Computed values

| Crystal | Symmetry | System | Functional | Calculated band gap [eV] | lab value |
|---|---|---|---|---|---|
| Nb2WO6 | P42/mnm, No. 136 | - | LAK | 0.00 | - |
| Cd3SeTe2 | Imm2 | - | PBE0 | 2.12 | - |
| CdSnO2 | P4/nmm | on the lattice of MgSnO2 | rev-vdW-DF2 | 0.00 | - |
| Pb2CdI6 | P3m1, No. 156 | - | PBE0@PBE | 3.34 | - |
| orthorhombic barium metatitanate | - | +2% biaxial strain in (010), no Poisson relaxation | HSE06 hybrid DFT | 3.70 | unstrained BaTiO3 (P4mm): band gap = 3.1 eV (single crystal) |
| AlTaO4 | Pbcn | -1.6% biaxial strain in the (010) plane | HSE06 hybrid DFT | 4.99 | - |
| AlInGa6P2As6 | Cm, No. 8 | applied [100]–[010] shear of +2.25% | HSE06@PBE | 1.41 | - |
| KLiNb2O6 | R32 | at 6 GPa | DFT (PBEsol) | 2.03 | - |
| Sn2Mo2Se7Te | Pm, No. 6 | - | PBE+D3(BJ) | 0.00 | - |
| TaVO5 | Pm | at 9 GPa | r2SCAN0 | 3.31 | - |
| cubic lanthanum aluminium oxide | - | biaxially strained by +1.5% in the (111) plane | DFT (PBEsol) | 3.28 | unstrained LaAlO3 (R-3c): band gap = 5.6 eV (single crystal, optical measurement) |
| 1T-platinum disulphide | - | - | HSE06@PBE | 0.64 | band gap = 0.95 eV |
| Sc5InN6 | C2/m, No. 12 | biaxially strained by -0.5% in the (001) plane | DFT (PBE) | 0.64 | - |
| Ba2BiNbO6 | Pmm2 | - | HSE06@PBE | 2.75 | Ba2BiNbO6 (double perovskite, R-3): band gap = 2.8 eV (film, 300 K, UV-vis-NIR absorption) |
| Mg7PbSe6Te2 | Amm2, No. 38 | -1.2% [001] uniaxial strain | DFT (PBEsol) | 1.76 | - |
| hafnium titanate (HfTiO4) | R-3m, No. 166 | cell parameters taken from HfZrO4 | DFT (PBEsol) | 1.37 | HfTiO4 (orthorhombic, Pbcn): optical gap = 3.42 eV (film, annealed, indirect allowed transition, XPS Hf:Ti 0.38:0.62, optical absorption) |